First-principles data

- MoSTe (F-43m, no. 216): DFT-PBEsol (remark: doubtful: the average over energy may be far from the value at the Fermi level itself, and can even change the other way) density of states within about 0.4 eV of the Fermi energy 0.693 states/eV per atom
- cubic TiC, 4 GPa: DFT-PBE density of states within about 0.2 eV of the Fermi energy 0.148 states/eV per atom
- AgBiPCl, sheet, strained +1% along both in-plane axes: HSEsol computed band gap 1.18 eV
- ordered Ge0.4Si0.6 (C2/m, no. 12), -2% isotropic strain within the (001) plane: Tersoff (force field) total energy per atom referenced to zero strain 9.148 meV/atom, mean in-plane stress σ∥ (positive = tensile) -3.561 GPa
- SrMg2N2 (P-3m1), -1.2% biaxial strain in the (0001) plane: DFT-PBE average volume per atom 14.4 Å³/atom
- SbAs (P21/m, no. 11): DFT-PBEsol configurational energy (R3m ordering taken as zero) 76.12 meV/atom
- w-AlN, +2% uniaxial strain parallel to [0001]: GLLB-SC electron effective mass m* 0.31 m₀
- θ-Al2O3 (C2/m, no. 12): DFT (LDA) computed band gap 4.40 eV [expt.: band gap = 7.4 eV (θ)]
- K3Cl2Br (I4/mmm, no. 139): DFT-PBE elastic constant C33 37.68 GPa, elastic constant C44 5.74 GPa, Poisson's ratio (Voigt–Reuss–Hill average) 0.274, polycrystalline longitudinal sound velocity 3.578 km/s, transverse sound velocity vt of the polycrystalline aggregate 1.998 km/s, Debye characteristic temperature from elastic data 203.9 K
- Ti3C2Ge (P63/mmc, no. 194), -0.75% isotropic strain within the (0001) plane: MACE-MPA-0 (machine-learned potential) (remark: without LO-TO splitting) maximum zone-center phonon frequency (no LO-TO splitting) 683 cm^-1 [expt.: unstrained Ti3C2Ge (P63/mmc): highest zone-centre phonon = 664 cm⁻¹ (highest Raman-active mode, A1g, Raman spectroscopy)]
- TiSiC2 (P3m1, no. 156): r2SCAN0 computed minimum direct band gap 3.197 eV
- RuCu (P-6m2, no. 187): DFT-PBE ΔEf 0.33 eV atom⁻¹
- NiFe (Pm-3m, no. 221): DFT-PBE average volume per atom 11.6 Å³/atom [expt.: NiFe (P4/mmm): volume = 11.49 Å³/atom (diffraction)]
- zinc-blende InAs (F-43m), -4.5% biaxial strain in the (001) plane: MACE-MPA-0 (machine-learned potential) (remark: without LO-TO splitting) maximum zone-center phonon frequency (no LO-TO splitting) 221 cm^-1 [expt.: unstrained InAs (zinc blende, F-43m): highest zone-centre phonon = 218.7 cm⁻¹ (300 K, micro-Raman backscattering)]
- CdS (P-6m2): optB88-vdW average volume per atom 21.5 Å³/atom [expt.: CdS (F-43m): volume = 24.81 Å³/atom (diffraction)]
- Sn4As3 (R-3m): PET-MAD-S 1.6 (machine-learned potential) average volume per atom 25.6 Å³/atom [expt.: volume = 24.76 Å³/atom (diffraction)]
- TaV2MoCN3 (P3m1), +2.4% biaxial strain in the (0001) plane, other dimensions held: DFT-PBEsol (remark: doubtful: it includes the strain energy of another functional's geometry) total energy per atom referenced to zero strain 44.49 meV/atom
- 2H-MoTe2, ε = +3.6% along [1-100], all other strain components zero: vdW-DF-cx (remark: doubtful) electron effective mass m* 0.57 m₀
- PbNb2O6 (R3, no. 146), +1% isotropic strain within the (0001) plane: DFT-PBEsol computed minimum direct band gap 2.596 eV
- ZnMnSe2 (R3m, no. 160): DFT-PBE ΔEf -0.52 eV atom⁻¹
- Ni5Pd3 (I4/mmm): PET-OMat-S (machine-learned potential) average volume per atom 12.6 Å³/atom
- TaNbMo2S8 (Imm2), +2% biaxial strain in the (010) plane: GFN1-xTB (tight binding) density of states within about 0.4 eV of the Fermi energy 0.435 states/eV per atom, total energy per atom referenced to zero strain 7.689 meV/atom, mean in-plane stress σ∥ (positive = tensile) 3.379 GPa
- CaSO4 (F-43m, no. 216), ε = +2% along [111], all other strain components zero: PBEsol+D3(BJ) (remark: doubtful) harmonic mean of the directional hole effective masses 3.617 m₀
- Cs2InBiCl6 (P4/mmm, no. 123): MACE-MPA-0 (machine-learned potential) ΔEf -1.50 eV atom⁻¹